According to DFT-PBEsol, CdInPSe [R3m, rhombohedral] (-4.5% strain applied along the [0001] axis) has a calculated direct band gap of 0.339 eV. According to DFT-PBEsol, RbKNa<sub>4</sub>H<sub>6</sub> [C2/m, monoclinic] has a calculated E<sub>g</sub> of 2.84 eV. According to DFT (LDA), TaW3Mo4 [Pmm2] has a N(E) within ~0.2 eV of E<sub>F</sub> of 0.513 states/eV per atom. According to rMS-RPBEl, Nb<sub>5</sub>W<sub>3</sub> [P4/mmm, tetragonal] has a volume of 16.9 A^3/atom. According to r2SCAN+D3(BJ), ordered Sb<sub>2</sub>Se<sub>2</sub>Te<sub>0.5</sub>S<sub>0.5</sub> [P2/m, monoclinic] has a lowest optical-branch frequency at the BZ center (negative for an imaginary mode) of -26.40 cm-1. At the SCAN level, ZrTaNb<sub>2</sub> [Fm-3m, cubic] shows a volume of 18.9 A^3/atom. According to rVV10, TlF [P4/nmm, tetragonal] (external pressure of 0.5 GPa) has a volume of 21.1 A^3/atom. Measurements on TlF (P4/nmm) at ambient pressure find a volume of 21.91 Å³/atom (diffraction). According to DFT-r2SCAN, ordered TaTiGe<sub>0.5</sub>Si<sub>0.5</sub> [P4mm, tetragonal] (using the Ta<sub>2</sub>V<sub>2</sub>GeSi cell parameters) has a room-temperature resistivity of 17.4 μΩ·cm. At the vdW-DF2 level, SrZnOTe [P6<sub>3</sub>mc, hexagonal] shows a volume of 25.6 A^3/atom. At the DFT-HSE06 level, MnAgAu2S4 [I-42m] shows a calculated E<sub>g</sub> of 0.00 eV. According to MACE-MPA-0 (machine-learned potential), NiPd<sub>4</sub>Bi [C2/m, monoclinic] has a highest zone-center phonon frequency of the computed cell of 192.4 cm-1. According to DFT-r2SCAN, Rb<sub>2</sub>PdF<sub>6</sub> [Fm-3m, cubic] has a volume of 17.2 A^3/atom. As measured, it has a volume of 17.48 Å³/atom (diffraction).